Crystal	Space group	System	Theory	Remark	Result	experiment
tetragonal Pd-Ag-Ga compound Pd2AgGa	P4/mmm	-	r2SCAN meta-GGA	-	density 10.66 g/cm³; energy above competing phases 30 meV/atom; cohesive energy 3.93 eV/atom; states at Fermi level 0.28 per eV per atom	-
monoclinic NiP2	C2/c	-	HSE06 hybrid DFT	-	calculated band gap 1.07 eV	band gap 0.5 eV (monoclinic, polycrystal, thermal gap extrapolated to 0 K, resistivity vs temperature)
orthorhombic Ba2Si5N8	Pmn2_1	-	HSE06 hybrid DFT	-	calculated least direct gap 4.16 eV; calculated band gap with spin-orbit coupling 4.16 eV; density 4.65 g/cm³; energy above competing phases -18 meV/atom	band gap 4.43 eV (orthorhombic, powder, diffuse reflection spectroscopy), optical gap 4.43 eV (at an unstated temperature, by diffuse reflection, on a powder)
monoclinic titanium molybdenum sulfide TiMoS3	P2_1/m	-	r2SCAN meta-GGA	-	shear modulus 63 GPa; Young's modulus 156 GPa	-
In3AlAs4	P-43m	-	HSE06+D3	-	volume 25.9 Å³ per atom	-
cubic lithium calcium oxide LiCa26O27	Fm-3m	-	r2SCAN meta-GGA	-	energy of formation -3.13 eV per atom	-
YCo2Ge2	I4/mmm	no spin	r2SCAN meta-GGA	-	density 7.53 g/cm³; states at Fermi level 0.467 per eV per atom	-
trigonal hafnium cobalt copper germanide Hf2CoCuGe2	P3m1	-	r2SCAN meta-GGA	-	energy of formation -0.58 eV per atom	-
cubic magnesium cadmium sulfide MgCd3S4	P-43m	-	QSGW with the vertex	-	band gap by QSGW with the vertex 3.31 eV; least direct gap by QSGW with the vertex 3.31 eV	-
rhombohedral Sr6YGa(BO3)6	R-3	-	DD-r²SCANH with spin-orbit coupling	-	excess of the least direct gap over the band gap by DD-r2SCANH 0.07 eV	-
hexagonal manganese silicide Mn2Si (21-30) surface	P6_3/mmc	-	r2SCAN meta-GGA	perhaps lowered by a distortion	surface energy 1.74 J/m²	-
monoclinic SrCa(O2)2	C2	-	r²SCAN+rVV10	-	bulk modulus 87 GPa	-